Computed values

cubic Cu (Fm-3m, cubic)
functional: GGA-PBEsol
average volume per atom: 11.4 A^3/atom
experiment: volume = 11.60 Å³/atom (diffraction)

monoclinic ZrPtS4 (P2/m, monoclinic), -0.75% biaxial strain parallel to (100)
functional: vdW-DF2
calculated bandgap: 0.71 eV